Simulation summary

## BaFe2PbO6 (P4/mmm)
MACE-MPA-0 (machine-learned potential) results
lowest zone-centre optic mode frequency (negative when imaginary): -70.04 cm⁻¹

## ZrNBr, sheet, +2% biaxial strain in its plane
DFT-LDA results
lowest zone-centre optic mode frequency (negative when imaginary): 44.54 cm⁻¹

## trigonal Cd3 S2 Se1 (P3m1)
PET-MAD-S 1.6+D3(BJ) (machine-learned potential) results
lowest zone-centre optic mode frequency (negative when imaginary): 31.15 cm⁻¹

## rhombohedral Cd5 S1 Se2 Te2 (R3m)
PET-OMAD-S (machine-learned potential) results
lowest zone-centre optic mode frequency (negative when imaginary): 22.52 cm⁻¹

## trigonal Al1 Ga1 N2 (P3m1)
DFT (PBE) results
lowest zone-centre optic mode frequency (negative when imaginary): 181.9 cm⁻¹

## trigonal As1 Ga2 P1 (P3m1)
PET-OMat-S+D3(BJ) (machine-learned potential) results
lowest zone-centre optic mode frequency (negative when imaginary): 56.45 cm⁻¹

## orthorhombic Al2 Ga1 In1 Sb4 (Pmm2)
MACE-MPA-0+D3(BJ) (machine-learned potential) results
lowest zone-centre optic mode frequency (negative when imaginary): 44.16 cm⁻¹

## tetragonal Ca2 Ni1 O6 V1 (P4/mmm)
SevenNet-0 (machine-learned potential) results
lowest zone-centre optic mode frequency (negative when imaginary): -206.7 cm⁻¹

## MgZnO2 (P4/mmm)
PET-OMAD-S (machine-learned potential) results
lowest zone-centre optic mode frequency (negative when imaginary): 193.9 cm⁻¹

## ScSbSe2Te, sheet, +0.5% biaxial strain in its plane
MACE-MPA-0 (machine-learned potential) results
lowest zone-centre optic mode frequency (negative when imaginary): 53.43 cm⁻¹

## orthorhombic Ag2 H1 I1 O1 (Pnma)
SevenNet-l3i5 (machine-learned potential) results
lowest zone-centre optic mode frequency (negative when imaginary): 18.88 cm⁻¹

## tetragonal Hf1 O9 Pb3 Ti2 (P4/mmm)
MACE-MPA-0+D3(BJ) (machine-learned potential) results
lowest zone-centre optic mode frequency (negative when imaginary): -182.9 cm⁻¹

## LiCuBi (F-43m)
DFT (PBEsol) results
lowest zone-centre optic mode frequency (negative when imaginary): 126.4 cm⁻¹

## hexagonal As2 In2 Sr1 (P63/mmc)
MACE-MPA-0 (machine-learned potential) results
lowest zone-centre optic mode frequency (negative when imaginary): 30.64 cm⁻¹

## hcp copper
revPBE results
lowest zone-centre optic mode frequency (negative when imaginary): 105.0 cm⁻¹

## tetragonal zinc(II) selenide (ZnSe) (P4/nmm)
PET-MAD-S 1.6+D3(BJ) (machine-learned potential) results
lowest zone-centre optic mode frequency (negative when imaginary): 87.57 cm⁻¹

## tetragonal Bi1 Zn2 (I41/amd)
PET-MAD-S 1.6 (machine-learned potential) results
lowest zone-centre optic mode frequency (negative when imaginary): 23.77 cm⁻¹

## monoclinic Ge3 Si1 (C2/m), +3% axial strain along [001] at fixed cross-section
GFN1-xTB (tight binding) results
lowest zone-centre optic mode frequency (negative when imaginary): 56.81 cm⁻¹

## alpha-germanium(IV) nitride
DFT (PBEsol) results
lowest zone-centre optic mode frequency (negative when imaginary): 111.4 cm⁻¹

## tetragonal Al1 Co2 Ga1 (P4/mmm), +1% [110] uniaxial strain
PET-OMat-S (machine-learned potential) results
lowest zone-centre optic mode frequency (negative when imaginary): 179.2 cm⁻¹

## CuAu-ordered InGaSb2 (P-4m2)
r2SCAN+D4 results
lowest zone-centre optic mode frequency (negative when imaginary): 41.82 cm⁻¹

## AgBiPCl, sheet, +1% biaxial strain in its plane
DFT (PBEsol) results
lowest zone-centre optic mode frequency (negative when imaginary): 36.14 cm⁻¹

## K2SeO (P63mc)
DFT (PBEsol) results
lowest zone-centre optic mode frequency (negative when imaginary): 40.32 cm⁻¹

## rhombohedral S1 Sb2 Te2 (R3m), (0001)-plane biaxial strain: +1%
PET-MAD-S 1.6+D3(BJ) (machine-learned potential) results
lowest zone-centre optic mode frequency (negative when imaginary): 49.78 cm⁻¹

## wurtzite lithium fluoride
DFT-LDA results
lowest zone-centre optic mode frequency (negative when imaginary): 153.2 cm⁻¹
mean clamped-ion dielectric constant: 1.937
orientationally averaged refractive index in the long-wavelength limit: 1.392
birefringence (n_e − n_o): 0.007
lab value: LiF (Fm-3m): electronic permittivity 1.92, refractive index 1.3915 (single crystal, at 589 nm, 293 K)

## tetragonal Bi1 Ca1 F1 Zn1 (P4/nmm)
PET-MAD-S 1.6 (machine-learned potential) results
lowest zone-centre optic mode frequency (negative when imaginary): 30.62 cm⁻¹

## wurtzite silicon carbide, (0001)-plane biaxial strain: -0.75%
DFT (PBE) results
lowest zone-centre optic mode frequency (negative when imaginary): 256.9 cm⁻¹

## HfZrO4 (I41/a)
DFT (PBEsol) results
lowest zone-centre optic mode frequency (negative when imaginary): 85.54 cm⁻¹
mean clamped-ion dielectric constant: 5.365
orientationally averaged refractive index in the long-wavelength limit: 2.316
birefringence (n_e − n_o): -0.116

## L21 VFe2Al, -3% [001] uniaxial strain
r2SCAN meta-GGA results
lowest zone-centre optic mode frequency (negative when imaginary): 253.7 cm⁻¹

## calcite-type scandium borate
DFT (PBEsol) results
lowest zone-centre optic mode frequency (negative when imaginary): 175.2 cm⁻¹
mean clamped-ion dielectric constant: 3.954
orientationally averaged refractive index in the long-wavelength limit: 1.988
birefringence (n_e − n_o): -0.095
lab value: refractive index 1.78 (at 589 nm, least principal value, handbook value in mineralogists' notation)

## 4H-zinc(II) sulfide, (0001)-plane biaxial strain: +0.8%
DFT (PBE) results
lowest zone-centre optic mode frequency (negative when imaginary): 54.33 cm⁻¹
mean clamped-ion dielectric constant: 5.968
orientationally averaged refractive index in the long-wavelength limit: 2.443
lab value: unstrained ZnS (phase not stated): electronic permittivity 5.07 (300 K); unstrained ZnS (zincblende, F-43m): refractive index 2.25 (at 10600 nm)

## FeSi-type RuSi (P213)
PET-MAD-S 1.6 (machine-learned potential) results
lowest zone-centre optic mode frequency (negative when imaginary): 137.6 cm⁻¹